MnAs (space group I4/mmm); r²SCAN; volume: 23.4 Å³ per atom [experiment: MnAs (Pnma): volume = 16.73 Å³/atom (diffraction)]
ZnWO$_{3}$(TeO$_{3}$) (space group P3, #143); r²SCAN; volume: 13.2 Å³ per atom
Te$_{2}$Br (ditellurium bromide) (space group Imm2, #44); r²SCAN+rVV10; volume: 33.6 Å³ per atom [experiment: Te2Br (Pnma): volume = 31.98 Å³/atom (diffraction)]
HgCdS$_{2}$ (space group P-4m2, #115); r²SCAN; volume: 25.8 Å³ per atom
K$_{35}$F$_{37}$ (space group P-1, #2); r²SCAN+rVV10; volume: 18.4 Å³ per atom
tetragonal thallium monoselenide (space group I4/mcm, #140); HSEsol; volume: 27.7 Å³ per atom [experiment: volume = 28.02 Å³/atom (diffraction)]
NaAlS$_{2}$ (space group R-3m, #166); r²SCAN; volume: 17.9 Å³ per atom
K$_{2}$Ti(BO$_{3}$)$_{2}$ (space group P-3m1, #164); r²SCAN+rVV10; volume: 12.6 Å³ per atom